Computed values

Q: What does revPBE+D3 give for K₂CuGa₃Se₆ (C2/c)?
A: The volume is 26 Å³ per atom.
In experiments on it, the volume is 26.18 Å³/atom (293 K, diffraction).

Q: What does PBE+D3 give for tetragonal zircon BiVO4 (I41/amd)?
A: The volume is 14 Å³ per atom.
Experimentally, it has a volume of 14.63 Å³/atom (diffraction).

Task: estimate the HSE06+D3 result for Pb₃(B₃O₇)(NO₃) (Pnma).
Answer: volume 13 Å³ per atom
Experimentally, Pb3(B3O7)(NO3) (Pnma) has a volume of 13.46 Å³/atom (293 K, diffraction).

Q: What does LDA give for marcasite-type osmium diphosphide?
A: The volume is 14 Å³ per atom.
As measured, it has a volume of 14.45 Å³/atom (120 K, diffraction).